formula	symmetry	functional	result	experimental value
rock-salt NaCl	Fm-3m	optB88-vdW	E_form -2.1 eV per atom	formation enthalpy -411.15 kJ/mol (halite, 298 K)
3C-gallium(III) phosphide	-	B3LYP	cell parameter a 5.531 angstrom	a = 5.44 Å (zincblende, 298 K)
hexagonal rhenium diboride	P6₃/mmc	BLYP	volume per atom 9 Å³ per atom	volume 9.08 Å³/atom (diffraction)
skutterudite iridium triantimonide	-	r2SCAN+D4	cell parameter a 9.294 angstrom	a = 9.251 Å (skutterudite)
alpha-ThSi2-type lanthanum disilicide	-	HSE06	E_form -0.7 eV per atom	formation enthalpy -183 kJ/mol (298 K)
EuO	Fm-3m	r²SCAN	energy required to separate the solid into free neutral atoms 5.57 eV per atom	-
K3NaSn3Se8	P4/nbm	r2SCAN+D4	E_form -0.9 eV per atom	-
spinel cadmium dichromium tetraoxide	Fd-3m	r2SCAN+rVV10	spin moment per Cr atom 2.42 μB	-